Compound & Space group & Case & Method & Remark & Computed energy band gap [eV] & expt. \\
\hline
C$_{2}$H$_{12}$Al$_{2}$N$_{2}$ & P2$_{1}$/c, #14 & - & HSE06+D3(BJ) & - & 5.81 & - \\
SnCo$_{4}$Sc$_{2}$Ge & P4/nmm, #129 & - & LDA & - & 0.00 & - \\
Ga5Al3Te3Se5 & P3m1 & at 2 GPa & MVS & - & 1.03 & - \\
grumiplucite (HgBi2S4) & C2/m & - & HSE06 & - & 2.06 & band gap = 1.41 eV (powder, diffuse reflectance) \\
ZnMnS$_{2}$ & P3m1, #156 & non-spin-polarized & SCAN & - & 0.00 & - \\
AlGa3TeSeS2 & P1 & P1 order with 50% unlike pairs & HSE06+D3 & - & 1.93 & - \\
Ga$_{3}$Te$_{2}$Se$_{2}$ & C2/m, #12 & - & HSE06 & - & 0.00 & - \\
LaYbH2O4 & Pm & -1.6% biaxial strain in the (100) plane & RS-DDH & 4f levels left out & 6.27 & - \\
AlZnAgSe$_{3}$ & Cm, #8 & Cm ordered phase, 71% dissimilar pairs & HSE06 & - & 1.61 & - \\
In & I4/mmm & +1% uniaxial strain along [001] & HSE06 & - & 0.00 & unstrained In (I4/mmm): band gap = 0 eV (a metal, no gap) \\
cinnabar (mercuric sulfide) & - & +1.5% (11$\bar{2}$0) biaxial strain, out-of-plane dimension fixed & r²SCANh & - & 2.60 & unstrained HgS (P3121): band gap = 2.0 eV (red form) \\
CeAu₂Si₂ & I4/mmm, tetragonal & lattice fixed to that of CeCu₂Si₂ & LDA & - & 0.00 & - \\
cadmium cyanamide (CdCN$_{2}$) & R$\bar{3}$m, #166 & -2.4% (0001) biaxial strain & ωB97X & - & 8.39 & - \\
Ga$_{2}$MgSSe$_{3}$ & P1, #1 & - & PBE0 & - & 3.72 & - \\
8H-silicon carbide & P6$_{3}$mc, #186 & -2.4% (11$\bar{2}$0) biaxial strain, out-of-plane dimension fixed & WC & - & 1.46 & unstrained SiC (8-layer polytype, P63mc): band gap = 2.8 eV (optical) \\
Pb2ZnSTe2 & I4/mmm & - & r2SCAN & - & 0.53 & - \\
Pt$_{2}$VS$_{6}$ & P$\bar{3}$m1, #164 & P = 8 GPa & r²SCAN+rVV10 & - & 0.00 & - \\
YZrNO2 & I212121 & - & PBEsol & - & 2.19 & - \\
TlAu$_{6}$La$_{2}$ & P$\bar{3}$m1, #164 & using the La$_{2}$Au$_{6}$Al cell parameters & HSE06 & - & 0.00 & - \\
Ga$_{5}$Cd$_{3}$Mg & Fmm2, #42 & applied [100]–[001] shear of +3.6% & PBEsol & - & 0.00 & - \\
ordered Zn$_{0.5}$Mg$_{0.5}$Se & Pmc2$_{1}$, #26 & - & r²SCAN0 & - & 3.97 & - \\
Cd2SnGeP2Bi2 & C2 & - & HSE06 & - & 0.00 & - \\
C$_{14}$H$_{14}$NiO$_{16}$ & P$\bar{1}$, #2 & - & rVV10 & - & 1.36 & - \\
normal spinel magnesium aluminum oxide & - & ε_[111] = -1.5%, uniaxial & DSH & - & 9.04 & - \\